First-principles data

In the lab, MoS1.5Se0.5 (alloy, P63/mmc) shows an optical gap of 1.79 eV (1 layer, photoluminescence). vdW-DF3-opt2 predicts that ordered MoS1.5Se0.5 (Pmc2_1) has a calculated band gap of 0.88 eV.

r2SCAN+SOC gives Al5RhRu4 (P4/m) a calculated band gap of 0.00 eV.